Calculated properties

Calculations on ScMgNO (space group P4/mmm, no. 123) (at 12 GPa) with r2SCANh yield a calculated smallest direct gap of 1.874 eV.
With MACE-MPA-0 (machine-learned potential), we obtain for InCdTlI₂Br₄ (space group C2, no. 5) a volume of 39.3 Å³/atom.
With PBEsol, we obtain for Ga₄N₃As (space group P3m1, no. 156) (+3% uniaxial strain along [1-100], other dimensions held) (remark: without LO-TO splitting) a highest zone-center phonon of 614 cm-1.
Calculations on Al₂InB₂N₅ (space group Imm2, no. 44) (+1.5% uniaxial strain along [001]) with MACE-MPA-0+D3(BJ) (machine-learned potential) yield a lowest optical phonon at the zone centre (negative if imaginary) of 118.4 cm⁻¹.
Calculations on Ga₃CuP₂S₂ (space group P4̄m2, no. 115) with SG4 yield an elastic Debye temperature of 387.9 K.
With mBEEF, we obtain for Be₂RbBO₃F₂ (space group R32, no. 155) a volume of 12.8 Å³/atom. Measurements on it find a volume of 12.53 Å³/atom (293 K, diffraction).
With LDA (VWN), we obtain for AuNiZn₄ (space group P4/mmm, no. 123) a density of states within about 0.2 eV of the Fermi level of 0.297 states/eV per atom.
With PBEsol, we obtain for CaSiP₂O₈ (space group C2/m, no. 12) an electron effective mass of 0.51 m_e.